First-principles data

1. TiCu<sub>2</sub>S<sub>3</sub> (space group C2/m, no. 12): DFT (PBEsol) Hill-averaged shear modulus G<sub>H</sub> 30.74 GPa, modulus of elasticity (Hill average) 80.18 GPa, ν<sub>VRH</sub> 0.304, longitudinal acoustic velocity (polycrystalline average) 4.889 km s⁻¹, v<sub>t</sub> (polycrystal) 2.594 km s⁻¹
2. ordered Mg<sub>0.5</sub>Hg<sub>0.5</sub>Te<sub>0.25</sub>Se<sub>0.75</sub> (space group Cm, no. 8): SevenNet-0 (machine-learned potential) Hill-averaged shear modulus G<sub>H</sub> 12.61 GPa, modulus of elasticity (Hill average) 34.24 GPa, maximum zone-centre vibrational frequency of the computational cell 263.9 cm⁻¹, excess enthalpy over a mechanical mixture of Cm MgHgSe<sub>2</sub> and Cm MgHgTe<sub>2</sub> 7.116 meV atom⁻¹, ν<sub>VRH</sub> 0.358, longitudinal acoustic velocity (polycrystalline average) 3.200 km s⁻¹
3. Cu3Ag (space group I4/mmm): HISS computed VBM–CBM gap 0.00 eV
4. In<sub>3</sub>NaAs<sub>2</sub>Te<sub>2</sub> (space group P-4m2, no. 115): TASK computed VBM–CBM gap 1.19 eV
5. Pb<sub>2</sub>TlRbCl<sub>6</sub> (space group R3, no. 146): DFT (PBEsol) m<sub>e</sub>* 0.86 m0
6. ordered Hg<sub>0.25</sub>Zn<sub>0.75</sub>Se (space group P3m1, no. 156): DFT (PBEsol) (remark: doubtful: the gap is so narrow that the bands may be inverted) hole effective mass (harmonic mean over directions) 0.111 m0
7. wurtzite ZnO (space group P63mc), -0.8% biaxial strain in the (11-20) plane: Tersoff (force field) energy relative to the unstrained structure 0.648 meV atom⁻¹, average in-plane stress (σ<sub>xx</sub> + σ<sub>yy</sub>)/2 (tensile > 0) -0.816 GPa
8. Sn<sub>2</sub>O<sub>3</sub> (space group R-3, no. 148), +1.2% biaxial strain in the (0001) plane: r2SCAN+rVV10 energy relative to the unstrained structure 2.934 meV atom⁻¹, average in-plane stress (σ<sub>xx</sub> + σ<sub>yy</sub>)/2 (tensile > 0) 2.312 GPa
9. Al<sub>3</sub>Co (space group Cmcm, no. 63): EAM (force field) (remark: without LO-TO splitting) highest phonon wavenumber at q = 0 (without LO–TO splitting) 316 cm⁻¹
10. ordered CdS<sub>0.6</sub>Te<sub>0.4</sub> (space group Imm2, no. 44): DFT (r2SCAN) lowest optical phonon frequency at Γ (imaginary shown as negative) 31.32 cm⁻¹, κ<sub>l</sub>,avg (300 K) 3.874 W/(m·K), directionally averaged lattice thermal conductivity at 300 K without isotope scattering 3.932 W/(m·K)
11. AgYSr<sub>2</sub>Te<sub>4</sub> (space group P2/m, no. 10): HLE16 (remark: doubtful) m<sub>e</sub>* 0.61 m0
12. AuCu3-type Tl<sub>3</sub>Y: DFT (LDA) average DOS within approximately ±0.2 eV of the Fermi level 0.483 states/eV per atom, mean Fermi speed 7.061 10⁵ m/s
13. ScVO4 (space group Cmcm): vdW-DF3-opt1 V/N 12.8 Å3/atom [lab value: ScVO4 (I41/amd): volume 11.72 Å³/atom (diffraction)]
14. AlWNbTi (space group I4/mmm, no. 139): hybrid DFT (HSE06) computed VBM–CBM gap 0.00 eV
15. Au<sub>4</sub>PdSc (space group C2/m, no. 12): PET-OMAD-S (machine-learned potential) bulk elastic modulus 157 GPa
16. AuAgSe<sub>2</sub> (space group C2/m, no. 12): DFT (PBEsol) average DOS within approximately ±0.2 eV of the Fermi level 0.204 states/eV per atom, mean Fermi speed 4.838 10⁵ m/s, Hill-averaged shear modulus G<sub>H</sub> 11.94 GPa, modulus of elasticity (Hill average) 32.97 GPa, ν<sub>VRH</sub> 0.381, longitudinal acoustic velocity (polycrystalline average) 2.655 km s⁻¹